HSE06+D3 gives baghdadite (Ca$_3$ZrSi$_2$O$_9$) (remark: of the electrons alone, at long wavelengths) a real part of the refractive index of 1.73 and a double refraction of 0.0250. Measurements on it find a refractive index of 1.658 (baghdadite, single crystal, at 589 nm, middle principal value, natural, about 11% Ti on Zr site).
rev-vdW-DF2 predicts that rhombohedral perovskite CsGeI$_3$ has a formation energy from the elements of -0.86 eV atom⁻¹.
GGA-PBE predicts that AlB2-type MnB$_2$ (space group P6/mmm, no. 191) has a formation energy from the elements of -0.30 eV atom⁻¹. Measurements on it find a formation enthalpy of -94.2 kJ/mol (298 K).
r2SCAN+D3 gives beta-BeI$_2$ a calculated VBM–CBM gap of 4.47 eV.
HISS gives TlSe-type TlS (on the r2SCAN+rVV10 structure) a calculated VBM–CBM gap of 1.34 eV. Measurements on it find a band gap of 0.94 eV (thermal gap from electrical transport).
PBE0 gives Ag2 Ge1 In2 Se6 (space group Cc, no. 9) a formation energy from the elements of -0.49 eV atom⁻¹.
r2SCANh predicts that zinc-blende CdSe (space group F-43m) has a K$_0$ of 53 GPa. In experiments on CdSe (wurtzite, P63mc), the bulk modulus is 53 GPa.
OFR2 gives L21 Ru$_2$TiSi a formation energy from the elements of -0.89 eV atom⁻¹.